crystal; space group; case; theory; remark; result; experiment
In3Se4S; R-3m; -; r2SCAN+rVV10; -; "shear modulus μ 10 GPa; modulus of elasticity 27 GPa"; -
orthorhombic CdSnSe2; Pnma; -; r2SCAN meta-GGA; -; volume per atom 29 A^3/atom; -
α-Al4SiC4; -; -; r2SCAN meta-GGA; -; ΔHf -0.1 eV atom⁻¹; -
tetragonal MgHf3N4; I4/mmm; -; r2SCAN meta-GGA; -; calculated E_gap 0.0 eV; -
orthorhombic Ru3GaGe2; Cmmm; -; r2SCAN meta-GGA; -; "crystal density 10.60 g/cm^3; decomposition energy ΔEd (compound minus competing phases) 7 meV/atom; E_coh 5.20 eV atom⁻¹; total density of states (TDOS) at EF 0.26 per eV per atom"; -
D024 HfPd3; P63/mmc; -; r2SCAN meta-GGA; -; volume per atom 16 A^3/atom; volume = 15.57 Å³/atom (diffraction)
rhombohedral Sm18Si4As17; R-3m; -; r2SCAN meta-GGA; -; volume per atom 25 A^3/atom; -
tetragonal Pt4CdTlB2; I-42m; -; DFT (PBEsol); -; volume per atom 19 A^3/atom; -
triclinic Bi3RhNb11WO36; P1; -; r2SCAN meta-GGA; the magnetic order is undecided; magnetic moment per atom 0.1 Bohr magnetons per atom; -
orthorhombic NiRh2; Immm; -; r2SCAN meta-GGA; -; magnetic moment per atom 0.6 Bohr magnetons per atom; -
tetragonal VOsIrZn; P4/nmm; -; r2SCAN meta-GGA; -; "shear modulus μ 131 GPa; modulus of elasticity 339 GPa"; -
L12 ZrRh3; Pm-3m; (111) surface; r2SCAN meta-GGA; -; E_vac − EF 4.4 eV; -